When ZnRh2Sr (space group R-3m) is calculated with HSE, the heat of formation is -0.38 eV atom⁻¹.

When SiC (space group Imm2) (under 8 GPa pressure) is calculated with HSE, the atomic volume is 10.8 Å³/atom. Experiment gives SiC (R3m) at ambient pressure a volume of 10.35 Å³/atom (diffraction).

We ran r²SCAN on AuPd4 (space group Immm) (+1.5% (010) biaxial strain, out-of-plane dimension fixed) (remark: without LO-TO splitting) and found that its highest phonon wavenumber at q = 0 (without LO–TO splitting) is 183 cm-1.

We ran GGA-PBEsol on PtLaGe3 (space group I4mm) and found that its B_0 is 107 GPa.

When ScTaB4 (space group P6/mmm) is calculated with GGA-PBEsol, the out-of-plane (c-axis) ρλ product is 30.27 10⁻¹⁶ Ω m².

We ran HSE on YTi2Ru3 (space group P4/mmm) and found that its heat of formation is -0.77 eV atom⁻¹.

We ran HSE on Ge5Sb3 (space group Pm-3m) and found that its heat of formation is 0.29 eV atom⁻¹.

When eta-Ti3N2 (space group R-3m) is calculated with MS-PBEl, the atomic volume is 11.3 Å³/atom.

We ran B1WC on NaLiH2S2 (space group C2) and found that its computed VBM–CBM gap is 4.44 eV.

We ran GGA-PBEsol on TaAu2Al (space group P63/mmc) and found that its C33 is 304.1 GPa, its C44 is 51.72 GPa, its polycrystalline Poisson's ratio ν (Hill average) is 0.399, its aggregate compressional wave velocity V_P is 4.000 km s⁻¹, its transverse wave speed c_T in a polycrystalline solid is 1.638 km s⁻¹ and its Debye temperature (elastic) is 213.6 K.

When Cd4ZnS4Se (space group R3m) (+1.2% biaxial strain in the (0001) plane) is calculated with r²SCAN, the atomic volume is 25.2 Å³/atom.

We ran r²SCAN+D3(BJ)-ATM on Sc2Sr3O5S (space group P4/mmm) and found that its lowest zone-center optical phonon frequency (negative if imaginary) is 42.37 cm-1, its mean clamped-ion dielectric constant is 4.206, its directionally averaged long-wavelength refractive index is 2.051 and its birefringence (n_e − n_o) is -0.009.

When Cs2SiS3 (space group C2/m) (-1.5% [010] uniaxial strain) is calculated with r²SCAN, the static dielectric constant ε_0 is 7.1.

We ran SCAN0 on GaN (space group P42/mnm) and found that its computed smallest direct gap is 4.074 eV. When GaN (hexagonal, P63mc) is measured, the band gap is 3.4 eV.

When WLi2OF5 (space group Cm) is calculated with r²SCAN, the density of states N(E) averaged over approximately E_F ± 0.2 eV is 0.587 states/eV per atom.

When Zn2Hg2CdSe5 (space group I-4m2) (under biaxial strain of +1% in the (001) plane) is calculated with GGA-PBEsol, the lowest zone-center optical phonon frequency (negative if imaginary) is 23.15 cm-1.

When CuAuZr2 (space group Pmm2) is calculated with PET-OMat-S (machine-learned potential), the atomic volume is 18.7 Å³/atom.

We ran r²SCAN+D3(BJ) on CuC2NH2Br (space group P-1) (under biaxial strain of +2.4% in the (010) plane) and found that its computed smallest direct gap is 1.284 eV.

We ran GGA-PBEsol on KLi2SbS4 (space group I-42m) and found that its atomic volume is 23.3 Å³/atom.

We ran TM on Ga5In2Sb7 (space group I-4m2) (remark: doubtful: the gap is so narrow that the bands may be crossed or inverted) and found that its computed VBM–CBM gap is 0.07 eV.

We ran vdW-DF3-opt2 on zinc blende BeTe (+1% [001] uniaxial strain) and found that its atomic volume is 22.2 Å³/atom.

When HfMgF6 (space group Fm-3m) is calculated with TM, the electron effective mass is 0.62 m₀.

When MoGeO2 (space group R-3m) (-3% strain along the [11-20] axis, no transverse cell relaxation) is calculated with LDA, the computed VBM–CBM gap is 0.00 eV.

When SnMgPAs (space group I212121) is calculated with r²SCAN, the computed smallest direct gap is 1.369 eV.